r2SCAN predicts that BSb (space group R-3m) has a volume of 18.6 Å³ per atom. HSE06+D3(BJ) predicts that Cu$_2$MoBr$_6$ (space group R$\bar{3}$, rhombohedral) (remark: without LO-TO splitting) has a highest zone-center phonon of 234 cm⁻¹. Measurements on unstrained Li2O (Fm-3m) find an optical gap of 6.6 eV (optical absorption). HSEsol predicts that Li2O (space group P42/mnm) (+2% biaxial strain in the (001) plane) has a theoretical band gap of 4.77 eV. HSE06 predicts that MoGaO$_4$ (space group Cmmm, orthorhombic) has a volume of 10.3 Å³ per atom. HSEsol gives NaSrZnBi (space group F-43m) a theoretical smallest direct gap of 0.392 eV and a hole mass (harmonic mean over directions) of 0.193 m_e. r2SCAN predicts that Ta$_5$In$_3$ (space group Cmmm, orthorhombic) has a volume of 19.0 Å³ per atom. SevenNet-l3i5 (machine-learned potential) gives W2RuPt (space group I4/mmm) a lowest optical phonon at the zone centre (negative if imaginary) of 79.38 cm⁻¹. Measurements on InGaS3 (P61) find a band gap of 2.73 eV (imaging spectroscopic ellipsometry). SCAN+rVV10 predicts that InGaS$_3$ (space group Cmc2$_1$, orthorhombic) has a theoretical smallest direct gap of 2.302 eV. r2SCAN gives MnNi$_3$Ga$_2$ (space group P$\bar{3}$m1, trigonal) a magnetic moment of 0.77 μB per atom. r2SCAN predicts that ordered MgTe$_{0.2}$Se$_{0.8}$ (space group Immm, orthorhombic) has a volume of 21.7 Å³ per atom. HSE06 gives ordered FeSi$_{0.25}$Ge$_{0.75}$ (space group Im$\bar{3}$m, cubic) a formation energy of 0.49 eV per atom. PBEsol gives ScBiO$_3$ (space group Cc, monoclinic) (-1.5% biaxial strain in the (001) plane) an energy relative to the unstrained cell of 3.021 meV/atom and a mean in-plane stress, positive in tension of -2.455 GPa.